Compound, Space group, System, Method, Remark, Result, experimental value
B1 O6 Sb1 Te1, P-1, -, "the static χ⁽²⁾, static, by perturbation theory", -, max. static d_eff (all polarizations parallel) 0.00 pm/V; powder-averaged static SHG coefficient 0.00 pm/V, -
Ag1 Au1 Si1 Te4 Zn1, I-4, "temperature: 300, bands: hse06, carriers: electrons, doping: 19", strained cells' stresses (r²SCAN+rVV10), -, longitudinal elastic modulus (AMSET input) 79 GPa, -
Co2 Sn1 Te1 Zr2, P-4m2, -, HSE06, -, theoretical direct gap Eg^dir 1.40 eV, -
Nb2V4O9, P-3c1, "gap: HSE06, wavelength: 589, thickness: 30", r²SCAN+U, -, theoretical Kane energy parameter of the lowest vertical band-to-band transition 0.00 eV, -
S2 Sc2 Se1, Immm, "temperature: 300, grain: 20", r²SCAN+rVV10, -, "LTC in the direction of easiest heat flow at 300 K from the phonon Boltzmann equation at the r2SCAN level 12.87 W/m-K; κL (avg., isotopically pure, 300 K, r2SCAN-BTE) 10.51 W/m-K; four-phonon contribution to the total scattering rate of heat-carrying phonons at 300 K (BTE, r2SCAN) 14.5 %; phonon mean-free-path at a normalised accumulated thermal conductivity of 0.5 at 300 K (Peierls–Boltzmann equation, r²SCAN) 34.0 nm; lattice thermal conductivity along the a axis at 300 K from the Boltzmann transport equation with r2SCAN 12.87 W/m-K; lattice contribution to the thermal conductivity along b at 300 K (Boltzmann transport, r2SCAN meta-GGA) 10.54 W/m-K", -
Zr4WGe3, P-31m, spin-orbit: if heavy, "the bands' velocities (r²SCAN, with PBEsol's spin-orbit correction)", -, "Drude plasma energy at the r2SCAN level, with any correction for the spin-orbit interaction 1.87 eV", -
Bi1 Ga1 Mn1 O5, Pbam, -, r²SCAN+U, -, shear modulus G 75 GPa; tensile modulus 192 GPa, -
Ba1 Hf2 N3, P-3m1, -, "r²SCAN, for the best-conducting or the mean polarisation", above a zero of ε1 at 1.82 eV that is too damped to count, lowest plasmon resonance energy (max-conductivity or avg. polarization) 12.47 eV, -
Sc2TiS5, C2, -, r2SCAN, -, ρ 2.86 g cm⁻³, -
CaB2C2, I4/mcm, -, r2SCAN, -, bulk elastic modulus 142 GPa, -
CdAsP, Pna21, "temperature: 300, bands: hse06, carriers: holes, doping: 19", r²SCAN's bands fitted to HSE06's (with spin-orbit coupling), -, Eg of the adopted band structure in HSE06 with spin-orbit interaction 1.81 eV, -
WMoO6, P21/c, -, r²SCAN+U, -, shear modulus G 46 GPa; tensile modulus 99 GPa, -
P8 Ru1 Th1, P-31c, La(Th), a hydrogen-like model (on r²SCAN's band mass), a hydrogen-like estimate, "acceptor level above the VBM 0.02 eV; ionization energy of the deepest defect level, measured from the nearer band edge 0.02 eV", -
calcium digermanide, I41/amd, -, PBEsol, -, volume 22.9 Å³ per atom, -
sodium cuprate(III), C2/m, temperature: 300, "Boltzmann equation in PET-MAD, on a structure that the potential relaxed and DFT didn't", -, "mean LTC at 300 K (phonon Boltzmann equation, machine-learned force field) 16.93 W/m-K; MLIP-BTE lattice thermal conductivity κL in the best-conducting direction at 300 K 35.33 W/m-K; smallest eigenvalue of κ_lat (ML potential, phonon BTE, T = 300 K) 5.75 W/m-K; max-to-min anisotropy ratio of the phonon thermal conductivity at 300 K from BTE calculations with a machine-learned force field 6.15; κL,avg (300 K, isotopically pure, BTE, MLIP) 17.06 W/m-K; MLIP-predicted mean relative line width of the phonon modes at 300 K from the Peierls-Boltzmann equation 2.05 %", -
Mg1 O3 Pd1, R3c, -, HSE06, -, theoretical VBM–CBM gap 2.17 eV, -
Li2Ti3Pt2AuAl3, Imm2, -, B3LYP, without LO-TO splitting, maximum zone-center phonon frequency (no LO-TO splitting) 439 cm-1, -
WN2, Fd-3m, -, HSE06, -, theoretical direct gap Eg^dir 1.42 eV; theoretical band gap with SOC 1.37 eV; ρ 4.62 g cm⁻³; E_hull (compound itself excluded from the hull) 206 meV/atom, WN2 (phase not stated): density 7.7 g/cm³ (298 K)
TaWO4, Cmmm, -, r²SCAN+U, -, maximum atomic magnetic moment μ_max 1.46 μB; Js 0.00 T; energetic preference for ferromagnetism over the lowest-lying alternative ordering -131 meV per magnetic atom, -
braggite PdPt3S4, -, -, HSE06, -, formation energy per atom -0.57 eV atom⁻¹, -
Ba6Sr3CaGe4N12, P1, -, HSE06, -, theoretical VBM–CBM gap 2.50 eV, -
Al2 I4 La3, P3m1, -, "r²SCAN, from the optical spectrum", -, Drude plasma frequency 1.65 eV, -
Ba1 Cs2 O8 W2, R-3m, -, r2SCAN, -, ρ 5.75 g cm⁻³; E_hull (compound itself excluded from the hull) 6 meV/atom; cohesion energy 5.84 eV atom⁻¹, -
Ni12O13, R-3, -, r2SCAN, -, net spin moment 0.00 Bohr magnetons per atom, -
α-lithium iridate, C2/m, -, r²SCAN+rVV10, -, volume 8.8 Å³ per atom, -
beta-ferrous sulfate, -, -, r²SCAN+U, -, volume 11.9 Å³ per atom, "volume 11.81 Å³/atom (293 K, diffraction)"
wurtzite magnesium telluride, -, -, "MPB, on r²SCAN+rVV10 with the gap of HSE06", -, lower wavelength bound of a waveguide's anomalous-dispersion regime 793 nm, -
Mn1 P5 Si3, P1, -, r2SCAN, -, ρ 3.44 g cm⁻³; E_hull (compound itself excluded from the hull) 106 meV/atom; cohesion energy 3.96 eV atom⁻¹, -
Li1 N4 Ti4, I4/mmm, -, PBEsol, -, shear modulus G 132 GPa; tensile modulus 319 GPa, -
Ru1 Zn6, Fm-3m, no spin, r2SCAN, -, ρ 7.85 g cm⁻³; cohesion energy 2.31 eV atom⁻¹; density of states at the Fermi level 0.412 per eV per atom, -
ordered Sn0.125Ge0.25Si0.625, R-3m, -, r2SCAN, -, net spin moment 0.00 Bohr magnetons per atom, -
Au2 Na1 Tl1, Pmma, -, r2SCAN, -, formation energy per atom -0.23 eV atom⁻¹, -